r2SCAN+U predicts that Mn2O4V [Cm] has a net magnetization of 0.00 μB per atom.
r2SCAN+rVV10 gives MgCd2S3 [Cmc21] a formation energy per atom of -1.07 eV/atom.
r2SCAN gives CsO6ReSr2 [Pc] a net magnetization of 0.00 μB per atom.
r2SCAN gives HfWRe [Imma] a formation energy per atom of -0.32 eV/atom.
r2SCAN+rVV10 predicts that P2S6Sn2 [Cc] has a mass density of 3.28 g cm⁻³, a formation energy ΔEcp relative to the most competing phases of 18 meV/atom and a cohesive energy Ec of 3.66 eV/atom. In the lab, P2S6Sn2 (Pc) shows a density of 3.56 g/cm³.
r2SCAN+rVV10 predicts that CsMn2SSb [I4mm] has a formation energy per atom of -0.83 eV/atom.
DD-r2SCANH predicts that berlinite AlPO4 [P3121] has an excess of the smallest direct bandgap over the fundamental bandgap at the DD-r2SCANH level of 0.12 eV.
r2SCAN predicts that I8La9Mn2 [P-3m1] has a formation energy per atom of -1.06 eV/atom.
DD-RSH-CAM with spin-orbit coupling predicts that HgIn2Se4 [I-4] has a calculated bandgap of 1.61 eV. Measurements on it find a band gap of 1.45 eV.
r2SCAN predicts that B2O6SrTi [P-31c] has a mass density of 3.71 g cm⁻³, a formation energy ΔEcp relative to the most competing phases of 12 meV/atom and a cohesive energy Ec of 6.63 eV/atom.
r2SCAN+rVV10 gives ordered NbI2.5Cl0.5 [P-1] a net magnetization of 0.00 μB per atom.
r2SCAN predicts that KNbO5RbTb [P4/nmm] has an average volume per atom of 16.3 A^3/atom.
r2SCAN gives KMnN2 [Pnma] a formation energy per atom of -0.34 eV/atom.
r2SCAN+rVV10 predicts that O6Rb2RuTa [Imma] has a maximum magnetic moment on an individual atom of 1.50 μB, a saturation magnetization of 0.00 T and an energy change from FM to the most stable non-FM ordering of -13 meV per magnetic atom.
PBE-1/2 on H 1s and O 2p predicts that HOTb [Pnma] (shells: H 1s O 2p) (remark: 4f levels left out) has a difference between the minimum direct gap and the fundamental gap in PBE-1/2 applied to H 1s and O 2p of 0.58 eV.
r2SCAN predicts that LuN2Ta [Fm-3m] has a mass density of 14.29 g cm⁻³, a formation energy ΔEcp relative to the most competing phases of 1157 meV/atom and a cohesive energy Ec of 6.03 eV/atom.
r2SCAN predicts that InMgNi3Se2 [R-3m] has an average volume per atom of 17.0 A^3/atom.
r2SCAN gives Cu2GeTe3 [Imm2] an average volume per atom of 26.8 A^3/atom.
r2SCAN predicts that LiCaAlF6 [P-31c] has a calculated minimum vertical gap between the valence and conduction bands of 8.85 eV. Experimentally, it has a band gap of 12.65 eV (Li2ZrF6 type).
HSE06 predicts that RbNa(BF4)2 [R32] has a calculated bandgap of 9.96 eV.
r2SCAN predicts that CrF6KPd [F-43m] has a formation energy per atom of -2.54 eV/atom.
PBE gives Cr2CuO7 [C2/c] a formation energy per atom of -1.49 eV/atom.
an optimally tuned hybrid (PBE-based) predicts that vacancy-ordered double perovskite Br6Rb2Sn [Fm-3m] has a short-range HFX fraction αSR (tuned) of 40.9 % and a quadratic spread of the Wannier function used to tune the functional of 1.74 Å².
r2SCAN predicts that HfMgO6Sr3 [R-3c] has an average volume per atom of 14.4 A^3/atom.